ordered CdS$_{0.75}$Se$_{0.25}$ (Cm) by r2SCAN+rVV10 → volume per atom 25.8 Å3/atom
CaZn$_7$O$_8$ (P3m1), +2.25% biaxial strain in (10-10), no Poisson relaxation by DFT (r2SCAN) → ε$_s$ 9.9
Fe3Si (Fm-3m) by LAK → theoretical energy gap 0.00 eV; vs experiment: band gap = 0 eV (metallic, no gap)
Pd$_5$Ge (C2/m), in the unit cell of Cu$_5$Ge by r2SCAN+SOC → electronic density of states near the Fermi level (within about 0.2 eV) 0.591 states/eV per atom
LiZrIrSi (F-43m) by TM → hole eff. mass (directional harmonic avg.) 0.677 m0
ordered Sn$_{0.4}$Ge$_{0.6}$Se$_{0.4}$Te$_{0.6}$ (R3m) by PET-OMat-S (machine-learned potential) → enthalpy of formation -0.21 eV/atom
TaCu3 (Fm-3m) by DFT (r2SCAN) → lowest optical phonon frequency at Γ (imaginary shown as negative) 159.3 1/cm
Mg2Cd2ZnS5 (Imm2) by DFT-PBEsol → hole eff. mass (directional harmonic avg.) 0.506 m0, G$_{Hill}$ 19.91 GPa, Young's modulus E in the Hill approximation 54.02 GPa, VRH Poisson's ratio 0.356, polycrystalline longitudinal sound velocity 4.939 km s⁻¹
PtAu5 (C2/m), at 4 GPa by HSE12 → theoretical energy gap 0.00 eV
CsK$_2$Al$_3$Bi$_3$H$_3$ (R3) by DFT-PBEsol (remark: doubtful) → average high-frequency dielectric constant 9.919, isotropically averaged refractive index n(λ → ∞) 3.149
La$_2$GaGe (Fm-3m) by hybrid DFT (HSE06) (remark: doubtful: the cell is unstable against strain in DFT) → elastic stiffness coefficient c$_{11}$ 41.68 GPa, elastic stiffness coefficient c$_{12}$ 65.33 GPa, elastic stiffness coefficient c$_{44}$ 13.89 GPa
Cs$_2$NaP (P6$_3$/mmc) by DFT-PBEsol → hole eff. mass (directional harmonic avg.) 2.255 m0, G$_{Hill}$ 5.85 GPa, Young's modulus E in the Hill approximation 14.34 GPa, elastic stiffness coefficient c$_{11}$ 29.21 GPa, elastic stiffness coefficient c$_{12}$ 10.48 GPa, elastic stiffness coefficient c$_{13}$ 8.23 GPa
NaLi$_2$AcP$_2$ (P-3m1) by HISS+SOC → theoretical E$_g$^dir 2.047 eV
TaMo$_2$C (P6$_3$/mmc) by hybrid DFT (HSE06) → electronic density of states near the Fermi level (within about 0.2 eV) 0.553 states/eV per atom
Ti$_2$CrFe (Fm-3m) by DFT (r2SCAN) (remark: doubtful) → volume per atom 13.8 Å3/atom
YPt$_3$P (P4mm), ε$_{biax}$ = -2% in the (001) plane by hybrid DFT (HSE06) → electronic density of states near the Fermi level (within about 0.2 eV) 0.291 states/eV per atom, E$_{strain}$ 13.91 meV atom⁻¹, direction-averaged in-plane stress σ$_{ip}$ (positive for tension) -6.484 GPa
SrRu$_2$Si$_2$ (I4/mmm) by HSE03 → elastic stiffness coefficient c$_{33}$ 75.96 GPa, elastic stiffness coefficient c$_{44}$ 58.46 GPa, VRH Poisson's ratio 0.156, polycrystalline longitudinal sound velocity 5.219 km s⁻¹, polycrystalline transverse sound velocity 3.333 km s⁻¹, Debye characteristic temperature from elastic data 413.9 K
CdAl$_2$SnO$_6$ (P-3m1) by SevenNet-0+D3(BJ) (machine-learned potential) → bulk modulus B 109 GPa
B19 TiPd, sheared by +1.12% between the [001] and [100] axes by SevenNet-l3i5 (machine-learned potential) → E$_{strain}$ 0.053 meV atom⁻¹, shear component of the stress tensor 0.095 GPa
In$_2$AlN$_2$Sb (P3m1) by optB88-vdW (remark: doubtful) → electronic density of states near the Fermi level (within about 0.4 eV) 0.169 states/eV per atom
Ru$_3$Al$_2$Si (P4/mmm) by SevenNet-0 (machine-learned potential) → bulk modulus B 212 GPa
Hf8Rh2AgAu (I4/mmm) by TM → enthalpy of formation -0.43 eV/atom
SrLaZn$_2$Sb$_2$ (P-3m1) by revTPSS → electronic density of states near the Fermi level (within about 0.2 eV) 0.539 states/eV per atom
Ag$_2$CdSnSe$_4$ (I-42m), ε$_{biax}$ = +3% in the (110) plane by DFT-PBEsol → E$_{strain}$ 11.13 meV atom⁻¹, direction-averaged in-plane stress σ$_{ip}$ (positive for tension) 2.212 GPa
Mg4ZnO5 (Immm) by DFT (LDA) → hole eff. mass (directional harmonic avg.) 2.056 m0
ZrW2O8 (P-3m1) by N12 → average high-frequency dielectric constant 3.534, isotropically averaged refractive index n(λ → ∞) 1.880, signed birefringence (n$_ε$ − n$_ω$) -0.124
SrZrO$_3$ (R3c) by DFT-PBEsol (remark: without LO-TO splitting) → maximum zone-center phonon frequency (no LO-TO splitting) 790 1/cm
Ca$_2$CuO$_3$ (Immm), uniaxially strained by -3% along [100] by hybrid DFT (HSE06) → volume per atom 12.2 Å3/atom; vs experiment: unstrained Ca2CuO3 (Immm): volume = 12.56 Å³/atom (diffraction)
ordered Sr$_2$Cd$_{0.5}$Hg$_{0.5}$As$_2$ (Cm), ε$_{biax}$ = +0.5% in the (001) plane by hybrid DFT (HSE06) → maximum distance from Cd to its first-shell neighbors 2.889 Å, ε$_{zz}$ (z normal to the (001) plane) -0.495 %
CaPdAlSi$_2$ (I-4m2) by r2SCAN+rVV10 → volume per atom 17.4 Å3/atom
Ca2IrSi (Amm2) by PET-OMAD-S (machine-learned potential) → G$_{Hill}$ 24.26 GPa, Young's modulus E in the Hill approximation 63.90 GPa, VRH Poisson's ratio 0.317, polycrystalline longitudinal sound velocity 4.107 km s⁻¹, polycrystalline transverse sound velocity 2.126 km s⁻¹, Debye characteristic temperature from elastic data 248.3 K
Zr$_4$In$_3$ (P6/mmm) by MACE-MPA-0 (machine-learned potential) → enthalpy of formation -0.21 eV/atom